Simulation summary

compound; symmetry; case; functional; remark; result; expt.
Mg-Pd-In compound Mg4Pd3In; P4/mmm, No. 123; -; LDA; -; D(E) averaged from about 0.2 eV below to about 0.2 eV above E_F 0.336 states/eV per atom; -
ordered Si0.5Ge0.4Sn0.1; Imm2, No. 44; uniaxial [001] strain of -1.2%; PET-OMat-S (machine-learned potential); -; volume 22.9 Å³/atom; -
Co-Pt-Pd-Ni compound Co3PtPdNi7; Fmmm, No. 69; -; PBEsol; -; "theoretical density 10.95 g/cm³; nearest-neighbor distance averaged over all atoms 2.482 Å; unit-cell parameter a 7.129 Å; b-axis length 7.135 Å; c lattice constant 21.21 Å; mean bond length between the Co site and its 12 nearest neighbours 2.515 Å"; -
O2PbS2SrZn2; P3m1, No. 156; -; B3LYP; -; theoretical minimum vertical band gap 3.754 eV; -
platinum silver oxide (PtAgO2); P2/m, No. 10; -; SevenNet-0 (machine-learned potential); -; formation energy per atom -0.35 eV atom⁻¹; -
D1a Ni4W; -; uniaxial ε_[110] = +2.4%, ε_⊥ = 0; r²SCAN; -; "D(E) averaged from about 0.2 eV below to about 0.2 eV above E_F 0.881 states/eV per atom; energy relative to the unstrained structure 7.281 meV per atom; uniaxial stress (tension positive) 8.677 GPa"; -
InBi; Fm-3m; -; LDA; without LO-TO splitting; highest optical phonon frequency at Γ 102 cm^-1; -
aluminum ruthenium nickel carbide (AlRuNi2C); P4/mmm, No. 123; -; HSE06; -; formation energy per atom -0.27 eV atom⁻¹; -
C28H12F4N4O2S2; P-1, No. 2; under 4 GPa pressure; LMBJ; doubtful; CBM effective mass 1.41 m_0; -
Ge5Sn2Te7; R-3m, No. 166; -; PBEsol; -; volume 27.2 Å³/atom; -
Mg-Y-Pd compound MgY2Pd3; P4/mmm, No. 123; -; HSE06; -; theoretical bandgap energy 0.00 eV; -
C2SeSn4Te; P-6m2, No. 187; -; HSE12; -; volume 19.9 Å³/atom; -
Cd3O8Si2Sn; C2/m, No. 12; -; BEEF-vdW; doubtful: it includes the strain energy of another functional's geometry; formation energy per atom -1.76 eV atom⁻¹; -
Rb-K-Au-Bi compound Rb2KAu3Bi2; R-3m, No. 166; under +4.5% shear between [0001] and [11-20]; r²SCAN; -; theoretical minimum vertical band gap 1.354 eV; -
Nb2Co3Cu; R-3m; +2% biaxial strain in the (10-10) plane; PBEsol; -; "D(E) averaged from about 0.2 eV below to about 0.2 eV above E_F 1.444 states/eV per atom; energy relative to the unstrained structure 13.35 meV per atom; mean in-plane stress (negative in compression) 8.280 GPa"; -
infinite-layer CuO2Sr; -; uniaxial [001] strain of +1.5%; HSE06; -; theoretical bandgap energy 0.00 eV; unstrained CuO2Sr (Cmcm): band gap 1.42 eV (single crystal, 300 K, polarized absorption)
lanthanum titanium oxide (La4Ti3O12); R-3, No. 148; under +3.6% shear between [11-20] and [1-100]; HSE06; -; theoretical bandgap energy 4.44 eV; unstrained La4Ti3O12 (R-3): band gap 3.95 eV (powder, diffuse reflectance onset)
mercury iodide (HgI); Pm-3m, No. 221; under 0.5 GPa pressure; LDA; -; volume 26.7 Å³/atom; HgI (I4/mmm) at ambient pressure: volume 35.39 Å³/atom (diffraction)
beryllium gallium telluride (BeGa2Te4); I-4, No. 82; (001) plane strained biaxially by +1%; HSE06; -; volume 29.0 Å³/atom; -
Nb-Cd compound NbCd3; Pm-3m, No. 221; -; RPA@r2SCAN; -; formation energy per atom 0.07 eV atom⁻¹; -
CuTa2Sb3; P-4m2; -; HSE06; -; volume 19.5 Å³/atom; -
Sn6S2SeTe3; C2/m; -; optB88-vdW; doubtful: it includes the strain energy of another functional's geometry; formation energy per atom -0.46 eV atom⁻¹; -
barium ruthenium niobium oxide (Ba2RuNbO6); P4/mmm, No. 123; P4/mmm chemical order, 67% hetero-pairs; PBEsol+DMFT; -; "largest paramagnetic-state d-shell local moment at long times 0.532 μB; largest instantaneous d-shell magnetic moment 1.380 μB; quasiparticle mass enhancement 1.869"; -
Cd2SnSe3; P-3m1; -; MACE-MPA-0 (machine-learned potential); -; "G_H 20.92 GPa; Hill Young's modulus E_H 55.48 GPa; elastic tensor component C11 78.96 GPa; elastic tensor component C12 39.19 GPa; elastic tensor component C13 40.81 GPa; elastic tensor component C33 78.08 GPa"; -